DFT results

PBE gives PdPtGe2 (Pmc21) a N(EF) of 0.288 states/eV per atom.
PBE predicts that NbZr2TiSi4 (Pmmm, no. 47) has a bulk modulus B of 128 GPa.
As measured, unstrained SrTe (Fm-3m) has a smallest direct gap of 3.6 eV (optical spectroscopy). GW (G0W0 from PBE) gives rock-salt SrTe (Fm-3m) (+3% biaxial strain in the (001) plane, other dimensions held) a calculated band-gap energy of 3.0 eV.
r2SCAN gives RhK2F6 (P-3m1, no. 164) a magnetic moment of 0.1 Bohr magnetons per atom.
PBE gives WSnO5 (Pmc21, no. 26) a lowest Γ-point phonon frequency excluding acoustic modes (imaginary reported as negative) of -26.38 cm-1.
r2SCAN gives Co2Ag (P-3m1, no. 164) (remark: without LO-TO splitting) a top zone-centre optical mode of 260 cm-1.
GW (G0W0 from PBE) predicts that otavite (CdCO3) has a calculated band-gap energy of 4.6 eV.
r2SCAN+D3(BJ) predicts that ordered W0.5Mo0.5S0.75Se1.25 (Cm, no. 8) (biaxial ε∥ = +2%, (100) plane) has a harmonic mean of the directional hole effective masses of 0.736 m₀, a ΔE vs. the undeformed cell of 11.71 meV/atom and an average in-plane stress (tensile positive) of 4.783 GPa.
PBE gives ordered Mg0.5Zn0.5O (P3m1, no. 156) an energy difference ΔE with respect to the P-4m2 phase of -12.66 meV/atom.
SevenNet-0 (machine-learned potential) predicts that Zr2BiNaO6 (P4mm, no. 99) has a ΔHf of -2.5 eV atom⁻¹.
PBE0@PBE predicts that Nb2TaK3O9 (Amm2, no. 38) (biaxial ε∥ = +1.5%, (100) plane) has a calculated minimum direct band gap of 5.184 eV.
PBEsol gives HfSiC2 (P63mc) (remark: without LO-TO splitting) a top zone-centre optical mode of 838 cm-1.